r2SCAN gives orthorhombic tantalum iridium silicide TaIrSi (Pnma, orthorhombic) a cell volume per atom of 15 Å³ per atom. Measurements on it find a volume of 14.64 Å³/atom (diffraction).
r2SCAN predicts that rhombohedral ZrGeO₃ (R-3, rhombohedral) has a cell volume per atom of 16 Å³ per atom.
r²SCAN+rVV10 predicts that orthorhombic lanthanum scandium aluminum nitride LaSc₂AlN₄ (Cmcm, orthorhombic) has a cell volume per atom of 13 Å³ per atom.
r²SCAN+rVV10 gives rhombohedral thallium neodymium sulfide TlNdS₂ (R-3m, rhombohedral) a cell volume per atom of 28 Å³ per atom.
r²SCAN+U gives monoclinic Zn₃BiBa₅KGe₅O₂₁ (P2₁, monoclinic) a cell volume per atom of 17 Å³ per atom.
r2SCAN gives trigonal CdTi₈B₁₄Sb (P3m1, trigonal) a cell volume per atom of 10 Å³ per atom.
r²SCAN+rVV10 gives orthorhombic cesium aluminum tantalum telluride CsAlTa₄Te₄ (Immm, orthorhombic) a cell volume per atom of 29 Å³ per atom.
HSE06 predicts that rhombohedral nickel titanium tungsten oxide NiTiW₃O₁₂ (R-3, rhombohedral) has a cell volume per atom of 18 Å³ per atom.
r2SCAN predicts that SrCaU2O8 (R-3m) has a cell volume per atom of 13 Å³ per atom.
r2SCAN gives cubic Zr₆Pt₇Ga₁₆ intermetallic (Fm-3m, cubic) a cell volume per atom of 17 Å³ per atom.
r²SCAN+rVV10 gives orthorhombic UAgRbTeS₂ (Cmcm, orthorhombic) a cell volume per atom of 30 Å³ per atom.
r²SCAN+rVV10 predicts that cubic tin monotelluride (P2₁3, cubic) has a cell volume per atom of 33 Å³ per atom. In experiments on SnTe (Fm-3m), the volume is 31.55 Å³/atom (diffraction).
r2SCAN gives tetragonal SrScIr intermetallic (P4/nmm, tetragonal) a cell volume per atom of 26 Å³ per atom.
r2SCAN gives SrSn2Bi (R-3m) a cell volume per atom of 31 Å³ per atom.
r2SCAN gives trigonal yttrium hafnium nitride Y₂HfN₃ (P-3m1, trigonal) a cell volume per atom of 13 Å³ per atom.
r²SCAN+rVV10 predicts that rhombohedral barium hafnium antimonide BaHfSb₂ (R-3m, rhombohedral) has a cell volume per atom of 32 Å³ per atom.
HSE06+D3 gives triclinic As₂₃Se₂S₂₄Br₂₃ (P1, triclinic) (spin-restricted) a cell volume per atom of 24 Å³ per atom.
r2SCAN predicts that rhombohedral lithium molybdenum nitride Li₄Mo₄N₇ (R3m, rhombohedral) has a cell volume per atom of 10 Å³ per atom.
r²SCAN+rVV10 gives CF (P-3m1) a cell volume per atom of 8 Å³ per atom. Experimentally, CF (I41/a) has a volume of 12.62 Å³/atom (125 K, diffraction).
r2SCAN gives hexagonal cadmium hafnium nitride Cd₂Hf₅N₄ (P6₃/mmc, hexagonal) a cell volume per atom of 14 Å³ per atom.
r²SCAN+rVV10 gives orthorhombic SnAg₂Se₂S (Cmc2₁, orthorhombic) a cell volume per atom of 26 Å³ per atom.
HSE06 gives Ba3Ag2O5 (Pbca) a cell volume per atom of 18 Å³ per atom.
PBEsol gives Mo2Au2CO2 (R-3m) a cell volume per atom of 13 Å³ per atom.
r2SCAN predicts that KPb12MoS14 (R-3) has a cell volume per atom of 26 Å³ per atom.